the CrB-type ZrNi(010) surface (9.9 Å film) was studied in PBEsol, where its near-Fermi-level density of states (DOS, window half-width ≈ 0.2 eV) equals 0.882 states/eV per atom. Within LDA, Al4 Eu1 [No. 139] is found to have a net spin moment of 1.39 μB per atom. Experimentally, it has a saturation moment per atom of 1.36 μB (tetragonal BaAl4-type, single crystal, in a saturating field, 2 K, magnetisation versus field). Within PET-OMat-S (machine-learned potential), Sb substituting for Se in MoSSe [P-6m2] (under +2% of biaxial strain in the (0001) plane, 1 in 8) (remark: doubtful: it includes the strain energy of another functional's geometry) is found to have a substitutional energy of 1.56 eV. A neutral vacant Se site (site 5 of 5) in ordered NbMoSe₂.₅Te₁.₅ [No. 6] (24-atom cell) was studied in PBE (remark: doubtful: the average over energy may be far from the value at the Fermi level itself, and can even change the other way), where its near-Fermi-level density of states (DOS, window half-width ≈ 0.4 eV) equals 0.324 states/eV per atom. Within LDA, a neutral vacant Cl site in a sheet of Cd1 Cl2 (36-atom cell) (remark: doubtful: a missing or small moment may come from starting with too little spin, or none) is found to have a cell spin magnetic moment of 0.000 μ_B and a max. atomic spin moment ms of 0.000 μ_B. Within rSCAN, Al1 Ga1 N3 Sc1 [No. 156] is found to have a formation energy from the elements of -1.35 eV/atom. ε-TiO was studied in LDA (remark: doubtful), where its near-Fermi-level density of states (DOS, window half-width ≈ 0.2 eV) equals 0.136 states/eV per atom. Within r²SCAN, the Co2 Ir1 Ni1(110) surface [No. 47] (4.2 Å film) (remark: not the ground state) is found to have a near-Fermi-level density of states (DOS, window half-width ≈ 0.2 eV) of 1.059 states/eV per atom, a DOS spin polarization near EF of -58.45 % and a max. atomic spin moment ms of 2.102 μ_B. the scheelite-type LuVO₄(001) surface [No. 88] (8.2 Å film) was studied in PBEsol, where its mean nearest-neighbor separation equals 1.805 angstrom, its slab thickness between the outermost nuclei equals 7.257 angstrom and its minimum atomic pair distance r_min equals 1.696 angstrom. Within LDA, a substitutional Pt impurity (site 1 of 2) in 4H-Ag (25% Pt) is found to have a near-Fermi-level density of states (DOS, window half-width ≈ 0.4 eV) of 0.354 states/eV per atom. Within WC, a neutral vacant F site in rhombohedral LaOF (24-atom cell) is found to have a cell spin magnetic moment of 1 μ_B and a max. atomic spin moment ms of 0.166 μ_B. The (110) surface of inverse Heusler Mn2CoSi [F-43m] (6.0 Å film) was studied in r²SCAN, where its near-Fermi-level density of states (DOS, window half-width ≈ 0.2 eV) equals 0.562 states/eV per atom, its DOS spin polarization near EF equals -13.23 % and its max. atomic spin moment ms equals 3.563 μ_B. Within PBE+D3(BJ), a sheet of SnGeSb4Te8 [Cm] (1 layer) is found to have a cleaving energy of 0.48 J m⁻². A neutral H interstitial defect in ordered WGe₀.₅Si₁.₅ [No. 65] (24-atom cell, from the pure elements) was studied in PET-OMat-S (machine-learned potential), where its defect formation energy equals 1.25 eV. A neutral vacant Ni site in Co1 Ni3 Si8 [No. 221] (24-atom cell) was studied in r²SCAN, where its near-Fermi-level density of states (DOS, window half-width ≈ 0.4 eV) equals 0.200 states/eV per atom. Within PBE, Sb incorporated on the Si sublattice (site 5 of 6) in C1 Ge2 Si3 [No. 156] (5.56% Sb) is found to have a theoretical HOMO-LUMO gap of 0.000 eV. A sheet of Hf1 S1 Se1 [No. 11] (2 layers) was studied in PBE+D3(BJ), where its ionization potential (IP) equals 5.75 eV. Within HSE06, a sheet of ordered Hf₀.₅Zr₀.₂₅Ti₀.₂₅S₂ [No. 10] (2 layers) is found to have an electron affinity (EA) of 5.25 eV. the β-Si₃N₄(0001) surface [No. 176] (7.3 Å film) was studied in HSE06, where its theoretical band gap Eg equals 3.13 eV. Measurements on bulk Si3N4 (cubic spinel, Fd-3m) find a band gap of 4.8 eV (powder, soft X-ray absorption and emission spectroscopy). Within PBEsol, In3 Ni2 [No. 164] is found to have a near-Fermi-level density of states (DOS, window half-width ≈ 0.4 eV) of 0.343 states/eV per atom. A sheet of Ge2 Sb2 Se5 [No. 164] (2 layers) was studied in HSE06@PBE, where its theoretical smallest direct gap equals 0.535 eV. Within LDA, the In1 N1(110) surface [No. 216] (8.9 Å film) is found to have an electron affinity (EA) of 5.15 eV. In the lab, In1 N1 (P63mc) shows an electron affinity of 5.7 eV. 3R-NbSe₂ was studied in LDA, where its formation energy from the elements equals -0.89 eV/atom. the A-Gd₂O₃(0001) surface (11.7 Å film) was studied in r²SCAN, where its theoretical band gap Eg equals 4.16 eV. Measurements on bulk Gd2O3 (bixbyite, Ia-3) find a band gap of 5.3 eV.